First-principles data

* rutile GeO2: diffusion Monte Carlo on cohesion (with LDA's fixed nodes) DMC cohesive energy 5.02 eV/atom; vs experiment: cohesive energy = 340.9 kcal/mol (rutile)
* B3 AgF: DFT (r2SCAN) V/N 19.1 Å³ per atom; vs experiment: AgF (Fm-3m): volume = 14.89 Å³/atom (diffraction)